First-principles data

formula	symmetry	case	experiment	theory	remark	result
spinel MnFe2O4	Fd-3m	-	-	r2SCAN+U	-	shear modulus 65 GPa; Young's modulus 173 GPa
LuScO₃(213̄0) slab	P6₃cm	-	-	r2SCAN	-	surface energy 1.3 J/m²
FeTeO3	Pnma	-	-	r2SCAN+U	-	density 6.10 g/cm³; energy above competing phases 56 meV/atom
CrRhO₃	R3̄	-	-	r2SCANh	-	volume 10 Å³ per atom
WAs₆O₁₂	R3̄	-	-	r2SCAN	-	density 4.68 g/cm³; cohesive energy 4.50 eV/atom
MgHf₂ZrC₂N₂	I4/mmm	-	-	r2SCAN	-	energy of formation -1.3 eV per atom
MgPtMoO₆	P312	-	-	r2SCAN	-	net moment 0.0 μB per atom
FeHfTe	F4̄3m	-	-	r2SCAN+rVV10	-	energy of formation -0.4 eV per atom
BaCeO(O₂)₂	Pmmm	-	-	r2SCAN	-	density 6.00 g/cm³; energy above competing phases 72 meV/atom; cohesive energy 5.31 eV/atom
BeZrTe	Cmcm	-	-	r2SCAN+rVV10	-	energy of formation -0.8 eV per atom
InSiSe₃	P3̄1m	-	-	r2SCAN+rVV10	-	density 5.05 g/cm³; energy above competing phases -52 meV/atom; cohesive energy 3.73 eV/atom
BaZrP₂	I4/mcm	-	-	HSE06	-	calculated least direct gap 0.87 eV
GaSbO₄(010) slab	P2₁/c	-	-	r2SCAN	-	surface energy 1.3 J/m²
Ag₁₆BiAl₇B₈Se₃₂	P4̄	-	-	r2SCANh	-	net moment 0.0 μB per atom
Nb₃Ag	Pm3̄n	-	-	r2SCAN	-	density 9.00 g/cm³; energy above competing phases 195 meV/atom; cohesive energy 5.35 eV/atom; states at Fermi level 1.20 per eV per atom
YNiH₃	Cmcm	-	-	r2SCAN	-	net moment 0.2 μB per atom
ZnThN₂	R3̄m	-	-	r2SCAN+rVV10	-	net moment 0.0 μB per atom
La₃InB(110) slab	Pm3̄m	-	-	r2SCAN	-	surface energy 0.8 J/m²
ScBS₃	R3̄	Sn at the B position (SnB)	-	the study of a defect in HSE06 (with r2SCAN+rVV10's lattice and size correction)	-	Sn's donor level below the conduction-band bottom, by HSE06 0.79 eV; defect's acceptor level by HSE06, above the valence-band top 1.86 eV; defect's deepest level by HSE06, from the nearer band edge 0.79 eV
C₇N₂S₂F₅	C2/c	-	-	r2SCAN+rVV10	-	energy of formation -0.5 eV per atom
W₂Co₃Si	P6₃/mmc	-	-	r2SCAN	-	spin polarisation of the current, negative for the minority spin 17 %; lowest plasma frequency of any direction 2.66 eV; highest plasma frequency of any direction 3.32 eV; resistivity times mean free path 13.9 10⁻¹⁶ Ω m²; resistivity times mean free path, along the best axis 11.3 10⁻¹⁶ Ω m²; resistivity times mean free path, along the worst axis 15.8 10⁻¹⁶ Ω m²
ZrNbNi₆	Cmmm	-	-	PBEsol	-	energy of formation -0.4 eV per atom
uzonite (As₄S₅)	-	(010) face	-	r2SCAN+rVV10	-	surface energy 0.2 J/m²
SrNbO₃	P2₁/c	-	-	r2SCAN	-	bulk modulus 102 GPa
Ni₃TeO₆	R3	-	ordered moment = 1.93 μB (for Ni, 1.5 K, neutron powder diffraction)	HSE06	the magnetic order is undecided	largest atomic moment 1.71 μB; magnetisation 0.00 T; lead of parallel spins over the best other order -8 meV per magnetic atom
Ta2FeAl3	P63/mmc	-	-	r2SCAN	-	spin polarisation of the current, negative for the minority spin 0.00 %; lowest plasma frequency of any direction 2.57 eV; highest plasma frequency of any direction 2.66 eV; resistivity times mean free path 25.7 10⁻¹⁶ Ω m²; resistivity times mean free path, along the best axis 24.8 10⁻¹⁶ Ω m²; resistivity times mean free path, along the worst axis 26.1 10⁻¹⁶ Ω m²
SrAg2GeS4	I-42m	-	-	r2SCAN	-	net moment 0.0 μB per atom
LiLaPd₆B	P4₂/mmc	-	-	r2SCAN	-	net moment 0.0 μB per atom
OsSeS	P213	-	-	HSE06	-	calculated band gap 0.9 eV
Na₃FeCrV₃O₁₂	Ia3̄	-	-	r2SCAN	-	shear modulus 54 GPa; Young's modulus 136 GPa
Zn₂PdO₄	P4₁22	-	-	r2SCAN	-	net moment 0.0 μB per atom
CsZr₆B₃Te₆	P3̄1m	-	-	r2SCAN+rVV10	-	energy of formation -0.9 eV per atom